First-principles data

crystal & symmetry & system & method & result & experiment \\
\hline
alpha-Bi & - & - & rev-vdW-DF2 & density of states N(E) averaged over approximately E$_F$ ± 0.2 eV 0.115 states/eV per atom & - \\
L12-ordered Pt$_3$Co & - & -1% strain applied along the [001] axis & LDA+SOC & density of states N(E) averaged over approximately E$_F$ ± 0.2 eV 1.414 states/eV per atom; largest local spin magnetic moment μ$_{spin}$ 1.718 μ_B; highest atom-resolved orbital moment m$_L$ in absolute value 0.055 μ_B & unstrained Pt3Co (Pm-3m): ordered moment = 1.64 μB (for Co, polarized neutron diffraction) \\
tetragonal Bi$_5$SiS$_4$ & I4/m & - & BLYP & density of states N(E) averaged over approximately E$_F$ ± 0.2 eV 0.683 states/eV per atom & - \\
tetragonal Zn$_4$Au$_5$Hf & P4/mmm & under biaxial strain of -1% in the (001) plane & r²SCAN & density of states N(E) averaged over approximately E$_F$ ± 0.2 eV 0.359 states/eV per atom; mean biaxial stress (tension positive) -1.103 GPa & - \\
L12 Ir$_3$Zr & Pm-3m & pressure: 2 GPa & HSE06 & density of states N(E) averaged over approximately E$_F$ ± 0.2 eV 0.473 states/eV per atom; average electron speed at the Fermi level 6.464 10⁵ m/s; shear modulus (VRH average) 195.6 GPa; E$_{VRH}$ 485.2 GPa; C11 502.0 GPa; C12 215.5 GPa & - \\
monoclinic AgPt$_3$Hf$_4$ & Pm & - & r2SCAN+rVV10 & density of states N(E) averaged over approximately E$_F$ ± 0.2 eV 0.483 states/eV per atom & - \\
rhombohedral AlRuO$_3$ & R-3 & - & r²SCAN & density of states N(E) averaged over approximately E$_F$ ± 0.2 eV 0.297 states/eV per atom; near-E$_F$ spin polarization -99.99 %; largest local spin magnetic moment μ$_{spin}$ 0.878 μ_B & - \\
orthorhombic MnS$_2$ & Fmm2 & - & TPSS & density of states N(E) averaged over approximately E$_F$ ± 0.2 eV 0.542 states/eV per atom; average electron speed at the Fermi level 2.810 10⁵ m/s; near-E$_F$ spin polarization 21.17 %; largest local spin magnetic moment μ$_{spin}$ 3.095 μ_B & MnS2 (pyrite, Pa-3): ordered moment = 5 μB (for Mn) \\